Simulation summary

[PET-MAD-S 1.6 (machine-learned potential)] Al2PAs (P-4m2), S substituting for As, 1 in 8: ΔE_sub = -0.79 eV
[rVV10] CdCl2-type cobalt chloride (R3̄m), freestanding sheet, 4 layers: VBM depth below vacuum = 6.59 eV
[DFT (PBE)] W₄GeSi₇ (Amm2), neutral point defect Ge_W (next to 10 Si), 24-atom cell, from the pure elements: formation energy E_f = 5.27 eV
[DFT (PBE)] HgSr (Pm3̄m), (110) facet, 5.7 Å film: E_surf = 0.48 J/m²
[r2SCAN meta-GGA] Pb₃Sr (Pm3̄m): mean atomic volume = 31.5 Å^3/atom [experiment: Pb3Sr (P4/mmm): volume 30.84 Å³/atom (diffraction)]
[PBE+D3(BJ)] HfSeTe (P3m1), freestanding sheet, 4 layers: ⟨d_NN⟩ = 2.736 Å, out-of-plane distance between the outermost atoms = 22.54 Å, average spacing between adjacent layers = 6.383 Å
[DFT (PBE)] Y₂Si₂O₇ (yttrium disilicate), thin film exposing the (110) face, about 11 Å thick, with S for the outermost O: computed band gap E_g = 4.21 eV
[HSE06@PBE] Ga2TeSe (P-6m2): computed band gap E_g = 0.76 eV [experiment: GaTe0.5Se0.5 (alloy, monoclinic, C2/m): band gap 1.8 eV (nanostructure, photoluminescence)]
[HSE06@PBE] Ga2SeS (P3m1), sheet, 3 layers: computed band gap E_g = 2.12 eV
[DFT (PBEsol)] NiAs-type nickel antimonide: unit-cell edge length a = 3.918 Å, cell length c = 5.076 Å, ρ_calc = 8.882 g/cm^3, ⟨d_NN⟩ = 2.566 Å, shortest interatomic contact = 2.538 Å [experiment: a = 3.942, c = 5.155 Å (breithauptite, niccolite type, 298 K, X-ray diffraction), density 8.75 g/cm³ (300 K)]
[MACE-MPA-0 (machine-learned potential)] NaPb (P4/mmm), (110) surface, 11.9 Å film: E_surf = 0.29 J/m²
[DFT (PBEsol)] AgP2BiSe6 (P21): direction-averaged hole mass m_h (harmonic mean) = 2.349 m0
[PBE+D3(BJ)] TiSnS3Te (P3m1), As substituting for Te, 1 in 4: DOS within ~0.4 eV of E_F = 0.212 states/eV per atom
[r2SCAN+D3(BJ)] Cu2WS4 (P-42m), sheet, 2 layers: E_vac − E_CBM = 4.16 eV
[DFT (PBEsol)] Zn₄HgSe₃Te₂ (R3m), (112̄0) facet, 4.2 Å film: E_vac − E_CBM = 3.42 eV
[DFT-LDA] rutile hafnium oxide (P4₂/mnm), neutral point defect Hᵢ, 24-atom cell: computed largest spacing between adjacent energy levels near the Fermi level = 4.057 eV, computed HOMO-LUMO gap = 0.000 eV [experiment: undoped HfO2 (monoclinic, P21/c): band gap 5.7 eV]